Computed values

At the GFN1-xTB (tight binding) level, GeSi2N4 [P21/m] (+2% uniaxial strain along [010]) shows a calculated bandgap of 3.67 eV.
According to DFT-HSE06, ordered InP₀.₅As₀.₅ [P-4m2] (external pressure of 0.5 GPa) has a calculated bandgap of 1.01 eV.
According to HSE06@PBE, MgZnIn4O8 [F-43m] has a calculated bandgap of 2.97 eV.
According to DFT (LDA), ordered Ni₂Ge₀.₇₅Si₀.₂₅ [Pmm2] (uniaxial strain ε = -1.5% along [010]) has a calculated bandgap of 0.00 eV.
According to GW (G0W0 from PBE), SnSiO4 [Cmmm] (+1.6% biaxial strain in the (001) plane) has a calculated bandgap of 3.89 eV.
According to HSE06@PBE, hexagonal ZnSe ((0001) biaxial strain, ε_∥ = +3%, ε_⊥ = 0) has a calculated bandgap of 2.13 eV. In the lab, unstrained ZnSe (wurtzite, P63mc) shows a band gap of 2.8 eV.
According to LAK, Li3CuF6 [R-3] has a calculated bandgap of 1.94 eV.
At the r2SCAN+D3(BJ) level, SbAs [R3m] (+3% [11-20]/[0001] shear strain) shows a calculated bandgap of 0.00 eV. When unstrained SbAs (R3m) is measured, the band gap is 0 eV (metallic, no gap).
According to GW (G0W0 from PBE), LaLuO2S [P3m1] (remark: doubtful) has a calculated bandgap of 3.81 eV.
According to GLLB-SC, α-cristobalite GeO₂ [P4₁2₁2] has a calculated bandgap of 6.33 eV. In the lab, GeO2 (rutile, P42/mnm) shows a band gap of 4.68 eV (10 K, optical absorption).
According to DFT-r2SCAN, Ba2SrIrO6 [Fm-3m] (remark: not the ground state) has a calculated bandgap of 0.00 eV.
According to r2SCAN0+D4, LaLuAl2O6 [I-42m] (-2% uniaxial strain along [110]) has a calculated bandgap of 6.38 eV.
According to DFT-r2SCAN, Ga₃Al₂As₄Sb [R3m] ((0001) biaxial strain, ε_∥ = +2.4%, ε_⊥ = 0) has a calculated bandgap of 0.22 eV.
According to HSEsol, a sheet of AgBiPCl (+2% biaxial strain in its plane) has a calculated bandgap of 1.26 eV.
According to PBE0, the lead zirconium titanium oxide Pb₂ZrTiO₆ [Pmm2] has a calculated bandgap of 4.13 eV.
At the HSEsol level, the lutetium sodium oxide LuNaO₂ [R-3m] (external pressure of 1.5 GPa) shows a calculated bandgap of 2.99 eV.
At the DFT-HSE06 level, anatase-type ZrO₂ [I4₁/amd] (ε_biax = -2% in the (110) plane) shows a calculated bandgap of 5.48 eV. In experiments on unstrained ZrO2 (P21/c), the band gap is 5.5 eV.
At the HSE06@PBE level, the cesium silver yttrium chloride Cs₂AgYCl₆ [Fm-3m] (uniaxial strain ε = +1.5% along [001]) shows a calculated bandgap of 5.38 eV.
According to WC, ordered Hf₀.₂₅Zr₀.₇₅O₂ [Amm2] (external pressure of 10 GPa) has a calculated bandgap of 4.02 eV.
At the HSEsol level, a sheet of Cu2WS2Se2 (remark: doubtful: the step to a band edge, which was taken from another method's bands, may not hold here) shows a calculated bandgap of 2.21 eV.
At the DFT-PBEsol level, In₃AsSb₂ [Imm2] (ε_biax = +0.75% in the (001) plane) shows a calculated bandgap of 0.00 eV.
According to DFT (LDA), L11 PtCo [R-3m] (remark: not the ground state) has a calculated bandgap of 0.00 eV. As measured, PtCo (phase not stated) has a band gap of 0 eV (metallic, no gap).
At the HSE06@PBE level, a sheet of MoSSe (-0.75% uniaxial strain in its plane, at right angles to a shortest lattice vector) shows a calculated bandgap of 2.28 eV.
At the rSCAN level, h-BN [P6₃/mmc] (uniaxial strain ε = -1% along [11-20]) shows a calculated bandgap of 4.09 eV. In the lab, unstrained BN (hexagonal, P63/mmc) shows a band gap of 6.0 eV (direct).